Simulation summary

Na4OBr2 [I4/mmm]
functional: rSCAN
calculated minimum direct energy gap: 2.574 eV

In3Al3Sb2As4 [P3m1], -2% biaxial strain in the (11-20) plane
functional: DSH
calculated minimum direct energy gap: 1.043 eV

Ga3P2Sb [Cm], on the lattice of Ga3As2Sb
functional: HSE06 hybrid DFT
calculated minimum direct energy gap: 0.305 eV
measured: Ga3P2Sb (alloy, F-43m): band gap = 1.65 eV (film)

SiF₄ [I-43m]
functional: mBEEF
calculated minimum direct energy gap: 9.180 eV

MgCN₂ [Pnma]
functional: optB86b-vdW
calculated minimum direct energy gap: 4.380 eV

ordered Sc₀.₂₅Al₀.₇₅N [Amm2], at 20 gigapascals
functional: ωB97X
calculated minimum direct energy gap: 9.604 eV

ordered Ge₀.₂₅Si₀.₇₅ [I-42d], uniaxial [100] strain of +3%
functional: DFT-LDA
calculated minimum direct energy gap: 0.341 eV

ordered In₀.₂₅Al₀.₇₅P [Amm2]
functional: DFT-LDA
calculated minimum direct energy gap: 1.351 eV

15R-ZnS [R3m], +1.5% biaxial strain in the (0001) plane
functional: HSE06 hybrid DFT
remark: doubtful: a label or description may not fit the structure that was computed
calculated minimum direct energy gap: 3.328 eV
measured: unstrained ZnS (sphalerite, F-43m): band gap = 3.54 eV (298 K)

Pb₄CdTe₅ [I4/m]
functional: N12-SX
calculated minimum direct energy gap: 1.527 eV

Sn₂Pb₂S₂TeSe [Pm]
functional: HSE06 hybrid DFT
calculated minimum direct energy gap: 1.268 eV

LiNbO3-type ZnSnO₃
functional: TM
calculated minimum direct energy gap: 1.346 eV
measured: band gap = 3.4 eV

Zn₅S₃SeTe [R3m]
functional: HSE06 hybrid DFT
calculated minimum direct energy gap: 1.185 eV

Sr₃Hf₂PbO₉ [P-3m1], fixed Ba₃Hf₂PbO₉ cell
functional: HSE06 hybrid DFT
calculated minimum direct energy gap: 4.642 eV

ordered PbSe₀.₂₅Te₀.₇₅ [P4/mmm]
functional: MVS
calculated minimum direct energy gap: 0.765 eV

PoO2 [Fm-3m], +3% biaxial strain in the (001) plane, other dimensions held
functional: HSE06 hybrid DFT
calculated minimum direct energy gap: 3.466 eV
energy relative to the unstrained structure: 33.52 meV/atom
average in-plane stress (σ_xx + σ_yy)/2 (tensile > 0): 12.61 GPa

Ga3AlN3P [R3m]
functional: M05
calculated minimum direct energy gap: 1.738 eV

α-ZnP₂ [P4₃2₁2]
functional: r2SCAN+D3(BJ)
calculated minimum direct energy gap: 1.753 eV
measured: smallest direct gap = 2.46 eV (at an unstated temperature)

Sc2CuAgSn2S6 [Cm], -1% uniaxial strain along [100]
functional: HSE06 hybrid DFT
calculated minimum direct energy gap: 2.038 eV

spinel CdIn2O4 [Fd-3m]
functional: HSE06 hybrid DFT
calculated minimum direct energy gap: 2.608 eV

BaO₂ [Pa-3]
functional: DFT (PBEsol)
calculated minimum direct energy gap: 2.550 eV

CaSnBr4 [C2/m]
functional: r2SCAN+rVV10
calculated minimum direct energy gap: 2.912 eV

ZnHg₂TeSSe [P2₁]
functional: HSE06 hybrid DFT
calculated minimum direct energy gap: 0.851 eV

SrRhO₆I [P312]
functional: DD-RSH-CAM
calculated minimum direct energy gap: 5.308 eV

Sr₃Ti₂ZrO₉ [P-3m1], (0001) in-plane biaxial strain of +2.4%
functional: HSE06 hybrid DFT
calculated minimum direct energy gap: 3.734 eV

MgInBr₂Cl [P4/mmm], uniaxial [110] strain of +3%
functional: HSE06 hybrid DFT
calculated minimum direct energy gap: 3.536 eV
energy relative to the unstrained structure: 2.808 meV/atom
σ (uniaxial, tension positive): 1.055 GPa

Rb₂TiCl₄Br₂ [I4/mmm]
functional: HSE06 hybrid DFT
calculated minimum direct energy gap: 3.036 eV

chalcopyrite CuGaTe₂, +1.5% [001] uniaxial strain, lateral dimensions fixed
functional: GLLB-SC
calculated minimum direct energy gap: 0.887 eV
measured: unstrained CuGaTe2 (chalcopyrite, I-42d): band gap = 1.2 eV (300 K)

beta-SrHN
functional: revM06
calculated minimum direct energy gap: 4.735 eV

3C-SiC [F-43m], (111) in-plane biaxial strain of +0.5%
functional: MGGAC
calculated minimum direct energy gap: 5.329 eV
measured: unstrained SiC (3C, F-43m): smallest direct gap = 5.8 eV (X5v-X1c critical point transition, assigned with band calculation, reflectivity)

defect chalcopyrite CdGa2S4 [I-4]
functional: B1WC
calculated minimum direct energy gap: 3.219 eV
measured: smallest direct gap = 3.44 eV (optical absorption)

Mo2SSeTe2 [R3m]
functional: rVV10
calculated minimum direct energy gap: 0.852 eV